First-principles data

With HSE06+D3, we obtain for monoclinic C12H14N2O2Te4 (P2_1/c, monoclinic) a volume of 13.3 Å³ per atom.

Calculations on BaZrPd2Sb2 (P-3m1) (+1.5% biaxial strain in the (0001) plane) with DFT (r2SCAN) yield a volume of 25.4 Å³ per atom.

Calculations on cubic F6HgRb2 (Fm-3m, cubic) with DFT (PBEsol) yield a volume of 18.1 Å³ per atom.

Calculations on tetragonal AlCuZr2 (P4/mmm, tetragonal) with SOGGA yield a volume of 17.5 Å³ per atom.

With SOGGA, we obtain for orthorhombic AlBaInPo4 (I222, orthorhombic) a volume of 36.4 Å³ per atom.

Calculations on monoclinic ordered SrTe0.8Se0.2 (C2/m, monoclinic) with MACE-MPA-0 (machine-learned potential) yield a volume of 36.6 Å³ per atom.

Calculations on cubic LiLuNiSi (F-43m, cubic) with LAK yield a volume of 14.5 Å³ per atom.

Calculations on rhombohedral ordered Ga0.2Al0.8As0.2Sb0.8 (R3m, rhombohedral) with DFT (r2SCAN) yield a volume of 28.2 Å³ per atom.

Calculations on rhombohedral GaNi2RhSc4 (R-3m, rhombohedral) with MACE-MPA-0 (machine-learned potential) yield a volume of 16.9 Å³ per atom.

Calculations on monoclinic Al6AsGa2N4Sb3 (Cm, monoclinic) with SevenNet-0 (machine-learned potential) (remark: doubtful: it relaxed to a cell whose proportions differ from the given one's by over 8%) yield a volume of 17.9 Å³ per atom.

Calculations on orthorhombic Ag2Cu3Sn (Amm2, orthorhombic) (+3.6% uniaxial strain along [100]) with DFT (r2SCAN) yield a volume of 15.3 Å³ per atom.

With DFT (r2SCAN), we obtain for TiPt3Au2 (Cmmm) a volume of 15.9 Å³ per atom.

With SevenNet-l3i5 (machine-learned potential), we obtain for tetragonal CoFe3Mn3Pt (P4mm, tetragonal) (-0.75% biaxial strain in the (001) plane) a volume of 11.7 Å³ per atom.

Calculations on Ca5Ga4Sn (P4/mmm) with hybrid DFT (HSE06) yield a volume of 25.6 Å³ per atom.

Calculations on orthorhombic O4SeTe (Ima2, orthorhombic) (-3% biaxial strain in the (100) plane) with DFT (PBEsol) yield a volume of 14.5 Å³ per atom. As measured, unstrained O4SeTe (P1) has a volume of 15.14 Å³/atom (diffraction).

With DFT (PBEsol), we obtain for tetragonal InLu2Ni4Si3 (P-4m2, tetragonal) a volume of 15.1 Å³ per atom.

Calculations on trigonal ordered In0.75Al0.25P0.5Sb0.5 (P3m1, trigonal) (-0.5% biaxial strain in the (10-10) plane) with DFT (r2SCAN) yield a volume of 28.7 Å³ per atom.

With PET-OMat-S (machine-learned potential), we obtain for tetragonal Fe5GaGe2 (I4/mmm, tetragonal) a volume of 11.7 Å³ per atom.

With DFT (r2SCAN), we obtain for rhombohedral CuSiO3 (copper metasilicate) (R3c, rhombohedral) a volume of 8.4 Å³ per atom. Experiment gives CuSiO3 (R-3) a volume of 15.50 Å³/atom (diffraction).

With DFT (PBEsol), we obtain for rhombohedral As4Ga4HgSe (R3m, rhombohedral) (+1.2% uniaxial strain along [1-100]) a volume of 23.9 Å³ per atom.

With DFT (r2SCAN), we obtain for tetragonal Ag3AuTi4Zr4 (I4mm, tetragonal) a volume of 19.1 Å³ per atom.

With DFT (PBEsol), we obtain for orthorhombic GePdSiY (Cmcm, orthorhombic) (+1% biaxial strain in the (010) plane) a volume of 18.4 Å³ per atom.

Calculations on orthorhombic C4N4NbTa6W (Fmm2, orthorhombic) (-1% uniaxial strain along [010]) with DFT (r2SCAN) yield a volume of 10.9 Å³ per atom.

With rev-vdW-DF2, we obtain for triclinic AgGaP2S5Se (P1, triclinic) a volume of 21.0 Å³ per atom.

With EAM (force field), we obtain for hexagonal Cu15Pt (P-6m2, hexagonal) a volume of 11.9 Å³ per atom.

With DFT (PBEsol), we obtain for orthorhombic AgBaCuSe2 (Cmme, orthorhombic) a volume of 23.2 Å³ per atom.

Calculations on monoclinic Au2GaLaO4 (C2/m, monoclinic) with DFT (PBEsol) yield a volume of 15.4 Å³ per atom.

Calculations on tetragonal Li2MgS4Si (I-42m, tetragonal) with DFT (PBEsol) yield a volume of 19.7 Å³ per atom.

With WC, we obtain for BaTeH6 (C2) a volume of 13.4 Å³ per atom.

With SevenNet-0+D3(BJ) (machine-learned potential), we obtain for C4H16B5NO11 (P1) (-0.75% biaxial strain in the (001) plane) a volume of 9.2 Å³ per atom. In experiments on unstrained C4H16B5NO11 (P1), the volume is 9.50 Å³/atom (120 K, diffraction).

Calculations on rhombohedral CuGdO3 (R-3c, rhombohedral) with DFT (PBEsol) yield a volume of 10.7 Å³ per atom.

Calculations on rhombohedral As2O6PdSr (R3m, rhombohedral) with DFT (LDA) yield a volume of 15.7 Å³ per atom.